DFT results

At the DFT (r2SCAN) level, a freestanding sheet of MnBi2Te4 (strained +1.6% along both in-plane axes) shows an EA of 3.97 eV.
According to DFT (r2SCAN), wurtzite BeS has a theoretical E_gap of 4.11 eV. In the lab, BeS (F-43m) shows a band gap of 5.5 eV.
At the WC level, AgCu2In in F-43m shows an average DOS within approximately ±0.2 eV of the Fermi level of 0.263 states/eV per atom and a Fermi velocity averaged over the Fermi surface of 13.00 10⁵ m/s.
According to DFT (PBEsol), BaCaTi2O6 in Fm-3m has a conduction-band effective mass of 0.55 m₀.
According to DFT (r2SCAN), cubic PbHfO3 (remark: doubtful: it includes the strain energy of another functional's geometry) has a formation energy from the elements of -2.83 eV per atom.
At the DFT (PBE) level, Al4AsSb2P in Pm shows a formation energy from the elements of -0.30 eV per atom.
At the DFT (PBE) level, Fe3ZnN in Pm-3m (remark: without LO-TO splitting) shows an ω_max(Γ) of 552 cm-1.
According to PET-OMat-S (machine-learned potential), ordered Mg0.25Zn0.75O in I-42m ((100)-plane biaxial strain: -0.75%) has a total energy per atom referenced to zero strain of 0.451 meV atom⁻¹ and a direction-averaged in-plane stress σ_ip (positive for tension) of -0.806 GPa.
According to PBEsol+SOC, ordered Ge0.8Sn0.2 in I-4m2 has an average DOS within approximately ±0.2 eV of the Fermi level of 0.056 states/eV per atom.
At the DFT (PBE) level, PdCuSn2 in Pnnm shows a density of 8.457 g/cm^3, an average nearest-neighbour interatomic distance of 2.704 Å, a cell length a of 5.369 Å, a b of 7.144 Å, a lattice parameter c of 4.170 Å and a ⟨d_NN⟩ (Pd site, 8-fold coordination) of 2.735 Å.
According to RPBE, Ni2In2SnSb in P-4m2 has an average DOS within approximately ±0.2 eV of the Fermi level of 0.496 states/eV per atom.
According to MACE-MPA-0 (machine-learned potential), In7P3Sb4 in Imm2 (+0.5% uniaxial strain along [100]) has a V/N of 31.8 Å³/atom.
At the PET-OMAD-S (machine-learned potential) level, AgLi5AlSn in R3m (-0.8% uniaxial strain along [0001]) shows a total energy per atom referenced to zero strain of 0.305 meV atom⁻¹ and a longitudinal stress in uniaxial tension (+) or compression (−) of -0.723 GPa.
At the HSEsol level, wolframite-type ScNbO4 in P2/c ((001)-plane biaxial strain: +1%) shows a theoretical E_gap of 4.99 eV. When unstrained ScNbO4 (monoclinic wolframite-type, P2/c) is measured, the band gap is 4.8 eV (powder, UV-vis diffuse reflectance).
According to LAK, rutile SnO2 (remark: doubtful: it includes the strain energy of another functional's geometry) has a formation energy from the elements of -2.00 eV per atom. As measured, it has a formation enthalpy of -580.7 kJ/mol (tetragonal, 298 K).
According to DFT (LDA), anti-K2NiF4-type Ca4As2O has a theoretical lowest direct band-gap energy E_dir of 1.341 eV.